DFT results

PET-OMat-S (machine-learned potential) run on CrTaC2 (P-6) finished: elastic constant C44 = 125.6 GPa, highest zone-center phonon frequency of the computed cell = 764.2 cm^-1, isotropic Poisson ratio (VRH) = 0.347, speed of sound (longitudinal, polycrystalline) = 6.515 km/s, transverse sound velocity vt of the polycrystalline aggregate = 3.152 km/s, Debye temperature from elastic wave velocities = 480.4 K
DFT (PBE) run on AlCuTe2 (P3m1, no. 156) (remark: doubtful) finished: elastic constant C44 = 14.74 GPa, isotropic Poisson ratio (VRH) = 0.331
SevenNet-0 (machine-learned potential) run on Bi2SnInAu2 (R3m, no. 160) finished: elastic constant C44 = 9.16 GPa, isotropic Poisson ratio (VRH) = 0.429, speed of sound (longitudinal, polycrystalline) = 2.567 km/s, transverse sound velocity vt of the polycrystalline aggregate = 0.903 km/s, Debye temperature from elastic wave velocities = 100.6 K
PET-OMat-S (machine-learned potential) run on Pd2Co3Fe (P3m1, no. 156) finished: elastic constant C44 = 42.68 GPa, isotropic Poisson ratio (VRH) = 0.331
DFT (PBEsol) run on CaSrSbI (P4/mmm, no. 123) (remark: doubtful) finished: elastic constant C44 = 12.44 GPa, isotropic Poisson ratio (VRH) = 0.273
rigid-ion Morse (force field) run on SnZn2Mg2Ge3O12 (R3, no. 146) finished: elastic constant C44 = 52.92 GPa, highest zone-center phonon frequency of the computed cell = 840.3 cm^-1, alloy formation enthalpy from the R3 parent compounds MgZnSn2O6 and MgZnGe2O6 = 15.47 meV per atom, isotropic Poisson ratio (VRH) = 0.305, speed of sound (longitudinal, polycrystalline) = 7.006 km/s, transverse sound velocity vt of the polycrystalline aggregate = 3.708 km/s
MACE-MPA-0+D3(BJ) (machine-learned potential) run on Lu3GaO6 (R3, no. 146) finished: elastic constant C44 = 73.35 GPa, highest zone-center phonon frequency of the computed cell = 616.7 cm^-1, isotropic Poisson ratio (VRH) = 0.312, speed of sound (longitudinal, polycrystalline) = 5.263 km/s, transverse sound velocity vt of the polycrystalline aggregate = 2.749 km/s, Debye temperature from elastic wave velocities = 395.5 K
PET-OMat-S (machine-learned potential) run on InYP2 (R-3m, no. 166) finished: elastic constant C44 = 20.54 GPa
SevenNet-l3i5+D3(BJ) (machine-learned potential) run on InScO3 (R3c, no. 161) finished: elastic constant C44 = 68.82 GPa, isotropic Poisson ratio (VRH) = 0.326, speed of sound (longitudinal, polycrystalline) = 6.753 km/s, transverse sound velocity vt of the polycrystalline aggregate = 3.432 km/s, Debye temperature from elastic wave velocities = 495.2 K
PET-OMAD-S (machine-learned potential) run on SnCdLi2Ge2 (R3m, no. 160) finished: elastic constant C44 = 19.78 GPa, isotropic Poisson ratio (VRH) = 0.295, speed of sound (longitudinal, polycrystalline) = 3.746 km/s, transverse sound velocity vt of the polycrystalline aggregate = 2.021 km/s, Debye temperature from elastic wave velocities = 244.1 K
EAM (force field) run on Al10MoW (P312, no. 149) finished: elastic constant C44 = 14.50 GPa, isotropic Poisson ratio (VRH) = 0.364
PET-OMat-S (machine-learned potential) run on CdPb4STe4 (R3m, no. 160) finished: elastic constant C44 = 9.70 GPa, isotropic Poisson ratio (VRH) = 0.433, speed of sound (longitudinal, polycrystalline) = 2.457 km/s, transverse sound velocity vt of the polycrystalline aggregate = 0.842 km/s, Debye temperature from elastic wave velocities = 89.54 K
PET-OMat-S (machine-learned potential) run on In5P4As (R3m, no. 160) finished: elastic constant C44 = 26.44 GPa
DFT (r2SCAN) run on TiCo (Pm-3m, no. 221) finished: elastic constant C44 = 88.86 GPa, maximum atom-resolved spin moment = 1.377 Bohr magnetons, isotropic Poisson ratio (VRH) = 0.269, speed of sound (longitudinal, polycrystalline) = 6.459 km/s, transverse sound velocity vt of the polycrystalline aggregate = 3.634 km/s, Debye temperature from elastic wave velocities = 507.6 K [experiment: C44 68 GPa (rectangular parallelepiped resonance), Debye temperature 400 K (from elastic constants, quoted from Siethoff)]
MACE-MPA-0 (machine-learned potential) run on Al2CoRu (R-3m, no. 166) finished: elastic constant C44 = 106.8 GPa, isotropic Poisson ratio (VRH) = 0.253
DFT (PBE) run on L12 FeNi3 (Pm-3m, no. 221) finished: elastic constant C44 = 135.2 GPa, maximum atom-resolved spin moment = 2.909 Bohr magnetons, isotropic Poisson ratio (VRH) = 0.286, speed of sound (longitudinal, polycrystalline) = 6.165 km/s, transverse sound velocity vt of the polycrystalline aggregate = 3.376 km/s, Debye temperature from elastic wave velocities = 502.0 K [experiment: C44 124 GPa (298 K), ordered moment 2.75 μB (for Fe, neutron diffraction); FeNi3 (phase not stated): Debye temperature 400 K (calorimetric, approximate value, specific heat)]
SevenNet-l3i5 (machine-learned potential) run on HfCoNiSi2 (I-4m2) finished: elastic constant C44 = 62.38 GPa, isotropic Poisson ratio (VRH) = 0.380, speed of sound (longitudinal, polycrystalline) = 5.576 km/s, transverse sound velocity vt of the polycrystalline aggregate = 2.455 km/s, Debye temperature from elastic wave velocities = 346.6 K
MACE-MPA-0 (machine-learned potential) run on Ni7Si4 (P-6m2, no. 187) finished: elastic constant C44 = 50.85 GPa, isotropic Poisson ratio (VRH) = 0.348
PET-MAD-S 1.6 (machine-learned potential) run on Sn3Si2Ge5 (R3m, no. 160) finished: elastic constant C44 = 28.02 GPa, isotropic Poisson ratio (VRH) = 0.269, Vickers hardness predicted by an empirical model = 4.687 GPa
PET-OMat-S+D3(BJ) (machine-learned potential) run on ZnGeN2 (R3m) finished: elastic constant C44 = 69.25 GPa
PET-OMat-S (machine-learned potential) run on Mn2SeTe (R3m) (remark: not the ground state) finished: elastic constant C44 = 9.67 GPa
MACE-MPA-0 (machine-learned potential) run on CdHgSTe (R3m) finished: elastic constant C44 = 11.30 GPa, isotropic Poisson ratio (VRH) = 0.343, speed of sound (longitudinal, polycrystalline) = 2.991 km/s, transverse sound velocity vt of the polycrystalline aggregate = 1.461 km/s, Debye temperature from elastic wave velocities = 154.1 K
MACE-MPA-0 (machine-learned potential) run on Sn2CGe (R3m, no. 160) finished: elastic constant C44 = 23.20 GPa, isotropic Poisson ratio (VRH) = 0.347, Vickers hardness predicted by an empirical model = 3.766 GPa
MACE-MPA-0 (machine-learned potential) run on Ti2HfN3 (P-3m1, no. 164) finished: elastic constant C44 = 165.8 GPa, isotropic Poisson ratio (VRH) = 0.254, speed of sound (longitudinal, polycrystalline) = 7.324 km/s, transverse sound velocity vt of the polycrystalline aggregate = 4.206 km/s, Debye temperature from elastic wave velocities = 638.7 K